Crystal; Space group; System; Theory; Theoretical band gap [eV]; experiment
Bi4Sb4TeSe11; Pm; -; HSE06 hybrid DFT; 0.3; -
ordered In0.5Al0.5N(1 0 0); Pmn21; slab thickness = 6.6 Å; DFT (PBEsol); 1.3; In0.5Al0.5N (alloy, wurtzite, P63mc): optical gap = 2.56 eV (film, sputtered on sapphire, degenerate n-type 10^20-10^21 cm-3, Burstein-Moss shifted)
ordered Sn0.5Ge0.25Si1.25C; Pm; -; r2SCAN meta-GGA; 0.0; -
CaCu2Si2; I4/mmm; -; DFT-LDA; 0.0; -
ordered GeS0.5Se0.5; P21/m; atomically thin sheet, 2 monolayers; PBE0@PBE; 2.3; bulk GeS0.5Se0.5 (alloy, Pnma): band gap = 1.28 eV (optical absorption)
NbN; -; (10-10) film, about 8 Å thick; HSE06 hybrid DFT; 0.0; -
RhCuAl4; I422; (100) surface, 12.1 Å film; DFT (PBEsol); 0.0; -
CsK3Ag2SbBi; Pm; -; DFT-LDA; 0.7; -
baddeleyite-type NbNO; P21/c; -; DFT-LDA; 1.5; NbNO (P21/c): band gap = 2.1 eV (film)
tungsten molybdenum carbide WMoC; Pna21; (0 1 0)-oriented surface, slab thickness = 9.1 Å; r2SCAN meta-GGA; 0.0; -
Sn2SiGeO8; Immm; -; DFT (PBEsol); 1.1; -
SnSeS; Imma; -; HSE06@PBE; 1.1; SnSeS (alloy, P-3m1): band gap = 1.59 eV (nanostructure, diffuse reflectance)